First-principles data

| formula | space group | measured | functional | volume per atom [Å^3/atom] |
|---|---|---|---|---|
| Na2CuFeO4 | C2/m | - | PBE+U | 10.8 |
| zinc-blende CdS | F-43m | volume 24.81 Å³/atom (diffraction) | r²SCANh | 25.3 |
| rhombohedral MgO₃Pb | R3c, rhombohedral | - | r²SCAN | 12.1 |
| orthorhombic CrF₃MnO₅Os₂ | Pmn2₁, orthorhombic | - | r²SCAN | 11.2 |
| orthorhombic O₆Pb₂TcTi | Pnc2, orthorhombic | - | r²SCAN+U | 12.6 |
| hexagonal LaMnNi₄ | P6̄m2, hexagonal | - | r²SCAN | 14.7 |
| triclinic CoFLiO₄P | P1̄, triclinic | - | r²SCAN | 9.6 |
| orthorhombic PdPt₂Sn₃Zr₃ | Imm2, orthorhombic | - | GGA-PBE | 21.9 |